{"compound": "orthorhombic inverse perovskite Sr3SiO", "system": "O-site P (P_O), substitution level 1/8", "method": "HSE", "computed widest gap in the density of states around EF [eV]": 0.916, "computed HOMO-LUMO gap [eV]": 0.000, "experiment": "undoped Sr3SiO (Pnma): band gap = 0.84 eV (powder, diffuse reflectance)"}
{"compound": "BaScAuTe3", "space_group": "Cmcm", "system": "S substituting for Te (3-fold site), 1 in 18", "method": "HSE", "computed widest gap in the density of states around EF [eV]": 1.000, "computed HOMO-LUMO gap [eV]": 1.000}
{"compound": "ordered Sn0.25Si0.25Ge0.5", "space_group": "P-4m2, tetragonal", "method": "HISS", "computed widest gap in the density of states around EF [eV]": 0.627, "computed HOMO-LUMO gap [eV]": 0.627}
{"compound": "TlGeSbBr6", "space_group": "P312, trigonal", "system": "neutral interstitial H atom (H_i), 27-atom simulation cell", "method": "GGA-PBEsol", "computed widest gap in the density of states around EF [eV]": 1.783, "computed HOMO-LUMO gap [eV]": 1.783}
{"compound": "ordered InAs0.875Sb0.125", "space_group": "I-42m, tetragonal", "method": "HSE", "computed widest gap in the density of states around EF [eV]": 0.299, "computed HOMO-LUMO gap [eV]": 0.299}
{"compound": "MgZnSi2P4", "space_group": "I-4", "system": "Be substituting for Mg, 1 in 5", "method": "GW (G0W0 from HSE06)", "computed widest gap in the density of states around EF [eV]": 2.191, "computed HOMO-LUMO gap [eV]": 2.191}
{"compound": "Zn3Hg2Se4Te", "space_group": "R3m, rhombohedral", "method": "r2SCAN50", "computed widest gap in the density of states around EF [eV]": 2.881, "computed HOMO-LUMO gap [eV]": 2.881}
{"compound": "trigonal NbLiO3", "system": "Li-site Bi (Bi_Li), substitution level 1/8", "method": "mBEEF", "remark": "doubtful: the moment doesn't fit the electron count, so bands are partly filled on this k-mesh", "computed widest gap in the density of states around EF [eV]": 2.580, "computed HOMO-LUMO gap [eV]": 0.000, "experiment": "undoped NbLiO3 (R3c): optical gap = 3.78 eV (single crystal, indirect, non-reduced crystal, optical absorption)"}